beta-Cu₂As₂O₇ by r2SCAN → volume 14 Å³ per atom; vs expt.: Cu2As2O7 (C2/c): volume = 12.40 Å³/atom (293 K, diffraction)
Ti₂NSe (space group No. 194) by PBE → density 5.93 g/cm³, energy above competing phases 40 meV/atom, cohesive energy 6.01 eV/atom, states at Fermi level 0.44 per eV per atom
AuAgCs₂Cl₆ (space group No. 140) by r²SCAN+rVV10 → formation energy -1.3 eV per atom
P (space group Pm-3m) by r²SCAN+rVV10 → magnetic moment 0.0 μB per atom
Cs3NaBe2F8 (space group P-3m1) by GW (G0W0@r²SCAN) → calculated band gap 11.5 eV
CoTlF₆ (space group No. 2) by r²SCAN+U → calculated band gap 2.3 eV
Ni₂O₅S (space group No. 141) by r²SCAN+U → formation energy -1.4 eV per atom
Ga₃TlP₄ (space group No. 215) by r²SCAN+rVV10 → volume 22 Å³ per atom
La₂O₂Te (space group No. 139), without spin polarization by r2SCAN → formation energy -3.3 eV per atom
PbPdSr (space group No. 189) by r2SCAN → formation energy -0.7 eV per atom
GaSmSb₂ (space group No. 20) by the free ion's multiplets → free f ion's effective moment at 300 K 1.6 μB
Be₂NH (space group No. 33) by HSE06 → calculated band gap 4.8 eV
Mn2NiCu (space group Fm-3m) by r2SCAN → density 7.54 g/cm³, cohesive energy 3.88 eV/atom, states at Fermi level 0.50 per eV per atom
Os₂LiRbO₆ (space group No. 194) by r2SCAN → magnetic moment 0.0 μB per atom
NiLi₂F₅ (space group No. 71) by r²SCAN+U → formation energy -2.5 eV per atom
VTi₂GeB₄ (space group No. 156) by r2SCAN → magnetic moment 0.0 μB per atom
AuKTe (space group No. 51) by rev-vdW-DF2 → magnetic moment 0.0 μB per atom
Rb2CaMgF6 (space group Fm-3m) by r2SCAN → volume 15 Å³ per atom
Hg₂CmF₇ (space group No. 39) by r2SCAN → formation energy -2.6 eV per atom
TaLiO₂ (space group No. 194) by r2SCAN → bulk modulus 176 GPa
MgKN (space group No. 64) by r2SCAN → density 2.15 g/cm³, cohesive energy 2.74 eV/atom
SrIBr (space group No. 156) by r²SCAN+rVV10 → density 4.01 g/cm³, energy above competing phases 41 meV/atom, cohesive energy 3.77 eV/atom
CaCrO3 (space group Pnma) by HSE06 → calculated band gap 2.1 eV
Zn₃PtRh₂U₃ (space group No. 189) by r2SCAN → density 12.69 g/cm³, energy above competing phases 6 meV/atom, cohesive energy 4.70 eV/atom, states at Fermi level 0.94 per eV per atom
BeRh₂SrSi (space group No. 107) by r2SCAN → volume 18 Å³ per atom
Pt₃MgLi₂O₈ (space group No. 166) by HSE06 → calculated band gap 3.2 eV
MoTiBa₂O₆ (space group No. 139) by r²SCAN+U → formation energy -3.0 eV per atom
KRbTe₂ (space group No. 187) by r2SCAN → volume 46 Å³ per atom
Li3Ti4O9 (space group Cm) by r2SCAN → density 3.72 g/cm³, energy above competing phases 40 meV/atom, cohesive energy 6.07 eV/atom, states at Fermi level 0.22 per eV per atom
LiB₆C (space group No. 38) by r2SCAN → calculated band gap 1.5 eV
CuSrAs (space group No. 194) by PBE → formation energy -0.8 eV per atom
GaYBa₂Te₅ (space group No. 36) by r²SCAN+rVV10 → volume 35 Å³ per atom; vs expt.: volume = 34.73 Å³/atom (153 K, diffraction)